Within DFT-PBE, Heusler AlMn2V(110) (space group Fm-3m) (8.1 Å film) (remark: doubtful) is found to have a DOS near E_F (about ±0.2 eV) of 0.820 states/eV per atom, a near-E_F spin polarization of -32.91 % and a largest on-site spin moment of 2.720 μB.

Within RPBE, fcc Pt is found to have a free-carrier plasma energy averaged over all directions of 8.809 eV and a bulk resistivity × MFP, directional mean of 3.506 10⁻¹⁶ Ω m². In the lab, Pt (Fm-3m) shows a plasma energy of 5.1 eV.

A Ge dopant on an As site (Ge_{As}) in trigonal In3NPAs (space group P3m1) (1 in 9) was studied in DFT-PBEsol, where its DOS near E_F (about ±0.4 eV) equals 0.123 states/eV per atom.

Within DFT-PBEsol, CoNiAl2 (space group P21) is found to have an atomic volume of 12 Å³/atom.

trigonal Ag2Li(0001) (space group P-3m1) (20.6 Å film) was studied in DFT-PBE, where its average nearest-neighbor distance ⟨d_NN⟩ equals 2.762 Å, its film thickness (nucleus to nucleus) equals 18.04 Å and its minimum nearest-neighbour distance equals 2.743 Å.

Mg on a lattice site (Mg_{Ga}) in Ga-I (1 in 32) was studied in WC, where its DOS near E_F (about ±0.4 eV) equals 0.257 states/eV per atom.

orthorhombic NaKTe(001) (space group Pnma) (14.1 Å film) was studied in PBE+D4, where its ionization potential equals 3.6 eV.

Nb2MoN3 (space group Cmcm) was studied in DFT-PBE, where its DOS near E_F (about ±0.4 eV) equals 0.319 states/eV per atom.

AlBAs2 (space group I212121) was studied in DFT-PBEsol, where its lattice parameter along the a axis equals 5.247 Å, its b-axis length equals 5.368 Å and its length of lattice vector c equals 20.29 Å.

Within RPBE, tetragonal Ti3CN2(001) (space group I4/mmm) (6.4 Å film) (remark: doubtful: it includes the strain energy of another functional's geometry) is found to have a surface energy of 0.8 J m⁻².

monoclinic PbSrTl2I6 (space group C2/m) was studied in DFT-PBEsol, where its conduction-band effective mass equals 0.33 mₑ.

Within MS2, chalcopyrite CdGeAs2(110) (8.4 Å film) is found to have an ionization potential of 5.1 eV.

trigonal In3P2As(11-20) (space group P3m1) (6.2 Å film) was studied in DFT-r2SCAN, where its theoretical minimum direct band gap equals 1.149 eV.

Within HSE06@PBE, an atomically thin sheet of beta-GaS (3 layers) is found to have a theoretical minimum direct band gap of 2.892 eV. Experiment gives bulk GaS (P63/mmc) a smallest direct gap of 2.8 eV (298 K, approximate one-photon absorption edge).

Within MS2, a neutral missing O atom (V_{O}) (site 4 of 6) in monoclinic ordered Ga1.5Al0.5O3 (space group Cm) (30-atom cell) is found to have a theoretical largest eigenvalue gap in the neighborhood of the Fermi level of 1.948 eV and a theoretical energy separation between the highest filled and lowest empty states of 1.948 eV. When Ga1.5Al0.5O3 (alloy, monoclinic beta, C2/m) is measured, the band gap is 5.15 eV (film, XPS energy loss onset).

Within DFT-PBE, CuPt-type In0.5Al0.5P(11-20) (6.0 Å film) is found to have a CBM depth below vacuum of 5.0 eV.